formula	space group	system	measured	functional	remark	result
ScPtLi₂	P4/mmm, No. 123	pressurized to 10 GPa	-	hybrid DFT (HSE06)	without LO-TO splitting	highest zone-center phonon 481 cm-1
VRh	Cmmm, No. 65	under biaxial strain of +4.5% in the (100) plane, other dimensions fixed	-	HISS	-	lowest optical phonon at the zone centre (negative if imaginary) 127.0 cm⁻¹
TiMo₂AlC₂	P6₃/mmc, No. 194	-	-	vdW-DF3-opt1	-	density of states within about 0.4 eV of the Fermi level 0.446 states/eV per atom
YPb₂	Cmcm, No. 63	(100)-plane biaxial strain: +0.75%	unstrained YPb2 (Cmcm): volume = 27.77 Å³/atom (diffraction)	DFT (r2SCAN)	-	volume 28.7 Å³/atom
Tl₂MgGeS₄	I4̄2m, No. 121	-	-	DFT (PBEsol)	-	hole mass (harmonic mean over directions) 0.587 m_e; shear modulus (Hill average) 12.93 GPa; Young's modulus (Hill average) 34.41 GPa; elastic constant C11 53.99 GPa; elastic constant C12 18.13 GPa
BaHOBr	P63mc	on the lattice of SrHOBr	-	HSEsol+SOC	-	lowest optical phonon at the zone centre (negative if imaginary) 35.53 cm⁻¹
CsTlSe	C2/m	-	-	DFT (PBEsol)	-	electron effective mass 0.48 m_e
ordered In₀.₂₅Al₀.₇₅Sb	R3m, No. 160	with the lattice vectors of GaAl₃Sb₄	-	hybrid DFT (HSE06)	-	calculated smallest direct gap 1.540 eV
Sr2CdO3	Immm	-	-	MN12-SX	-	calculated smallest direct gap 3.582 eV
germanium monosulfide (GeS)	P2₁3, No. 198	-	GeS (amorphous): density = 3.31 g/cm³	DFT (PBEsol)	-	lattice constant a 5.341 Å; density 4.565 g/cm³; mean distance to the nearest neighbour 2.632 Å
RbAgZnS2	C2/c	-	-	PET-OMat-S (machine-learned potential)	-	lowest optical phonon at the zone centre (negative if imaginary) 29.72 cm⁻¹
Cs2PbBr4	C2/m	+1% biaxial strain in the (010) plane	-	DFT (PBEsol)	-	calculated band gap 2.80 eV
LaPt₂Cd₂	I4/mmm, No. 139	-	-	rev-vdW-DF2	doubtful: it includes the strain energy of another functional's geometry	formation energy -0.71 eV/atom
YCu₅	F4̄3m, No. 216	-	-	DFT (PBEsol)	-	formation energy -0.17 eV/atom
CuAgGeS₂Te	Cm, No. 8	(010)-plane biaxial strain: +1.5%	-	PET-MAD-S 1.6 (machine-learned potential)	-	energy relative to the unstrained cell 3.168 meV/atom; mean in-plane stress, positive in tension 1.491 GPa
V₂Ga₃	C2/m, No. 12	with the lattice vectors of V₂Al₃	-	TASK	-	density of states within about 0.2 eV of the Fermi level 0.331 states/eV per atom
LaTlO₃	P6₃/mmc, No. 194	with the lattice vectors of LaInO₃	-	r2SCANh	-	calculated smallest direct gap 2.880 eV
Mg₆CuZn	I4/mmm, No. 139	-	-	DFT (r2SCAN)	-	density of states within about 0.2 eV of the Fermi level 0.349 states/eV per atom
AlHF2	C2/c	-	-	DFT (r2SCAN)	-	volume 10.2 Å³/atom
LiAgO₂	C2/c, No. 15	-	-	DFT (r2SCAN)	-	electron effective mass 1.07 m_e
Zr₃Sc₂Zn	P4/mmm, No. 123	-	-	LDA (VWN)	-	density of states within about 0.2 eV of the Fermi level 1.220 states/eV per atom
barium tellurite (BaTeO₃)	P2₁/m, No. 11	-	smallest direct gap = 3.8 eV (powder, diffuse reflectance)	DD-r2SCANH	-	calculated smallest direct gap 4.945 eV
Pt₂CuAl	Fm3̄m, No. 225	-	-	DFT (LDA)	-	formation energy -0.66 eV/atom
Ba₂LaTaO₆	C2/m, No. 12	(001)-plane biaxial strain: -1%	-	DFT (r2SCAN)	-	volume 16.0 Å³/atom